LDA predicts that tetragonal MnCsSb (P4/nmm) has a highest spin moment of any atom of 3.563 μ_B. In the lab, it shows an ordered moment of 4.31 μB (for Mn, at 10 K, by neutron diffraction).

r2SCAN gives HfZr3S6Se2 (R-3m) (on the lattice of TiZr3S6Se2) a mean nearest-neighbor separation of 2.564 Å and a mean Hf-site bond distance (CN = 6) of 2.530 Å.

HSE06+BSE gives tetragonal Na2BeGeS4 (I-4) (cell parameters taken from BeAg2GeS4) a 50th-percentile optical transition energy of 6.888 eV.

optB88-vdW gives cubic Pt3Nb (Pm-3m) (cell parameters taken from NbIr3) a N(E) within ~0.2 eV of EF of 1.294 states/eV per atom, an average vF of 2.640 10⁵ m/s, a G_VRH of 104.7 GPa, an isotropic Young's modulus in the Voigt–Reuss–Hill (VRH) scheme of 284.6 GPa, an elastic constant C11 of 447.9 GPa and an elastic constant C12 of 281.0 GPa.

TM gives GaCoF6 (R-3) (remark: doubtful: it includes the strain energy of another functional's geometry) a formation enthalpy of -2.2 eV atom⁻¹.

HLE17 predicts that B1 YN (+2% [001] uniaxial strain) has a calculated direct gap Eg,dir of 1.164 eV. Experiment gives unstrained YN (Fm-3m) a smallest direct gap of 1.45 eV (powder, optical absorption edge).

r2SCAN+D3(BJ) gives NaAg2PCl6 (R3) a formation enthalpy of -0.9 eV atom⁻¹.

PBEsol predicts that rhombohedral ordered Cd0.5Zn0.5S0.75Te0.25 (R3m) has a calculated electronic band gap of 0.0 eV.

PBEsol predicts that hexagonal Ti3C2As (P63/mmc) (under biaxial strain of -2% in the (10-10) plane) has a N(E) within ~0.4 eV of EF of 0.405 states/eV per atom, an energy relative to the unstrained structure of 9.187 meV atom⁻¹ and a mean in-plane normal stress in the tension-positive convention of -6.793 GPa.

PBEsol predicts that Lu3TlC (Pm-3m) has a N(E) within ~0.2 eV of EF of 0.118 states/eV per atom.

r2SCAN+D3(BJ) gives monoclinic C4H9PO4S (Pc) (+2% [001] uniaxial strain) a mh* (harmonic average over directions) of 1.836 m₀, an energy relative to the unstrained structure of 0.165 meV atom⁻¹ and a uniaxial tensile stress (negative in compression) of 0.272 GPa.

PBEsol predicts that tetragonal ordered CuIn0.5Ga0.5S2 (I-42m) (remark: without LO-TO splitting) has a top zone-centre optical mode of 356 cm-1.